First-principles data

With MACE-MPA-0 (machine-learned potential), we obtain for Zr2WSiO8 (R3m) (+1.5% uniaxial strain along [0001]) a volume of 26.4 Å^3/atom.
Calculations on trigonal ZrTiVN<sub>3</sub> (P3m1) with DFT (PBE) yield a volume of 10.2 Å^3/atom.
With RPBE, we obtain for tetragonal K<sub>2</sub>OsH<sub>5</sub>Br (I4mm) (remark: not the ground state) a volume of 20.3 Å^3/atom.
With MACE-MPA-0 (machine-learned potential), we obtain for NiAg2Al5 (Pmm2) (+2.4% biaxial strain in the (001) plane) a volume of 15.9 Å^3/atom.
With rVV10, we obtain for tetragonal GeSb<sub>2</sub>Se<sub>4</sub> (I-4m2) a volume of 27.5 Å^3/atom.
Experiment gives VC (Fm-3m) a volume of 9.14 Å³/atom (diffraction). With r2SCAN meta-GGA, we obtain for cubic VC a volume of 8.9 Å^3/atom.
Calculations on tetragonal AsGa<sub>2</sub>AlN<sub>4</sub> (P-4m2) with PET-OMat-S (machine-learned potential) yield a volume of 12.5 Å^3/atom.
As measured, BaFe2As2 (I4/mmm) has a volume of 20.43 Å³/atom (293 K, diffraction). Calculations on tetragonal BaFe2As2 (I4/mmm) with DFT (PBE) (remark: doubtful) yield a volume of 19.8 Å^3/atom.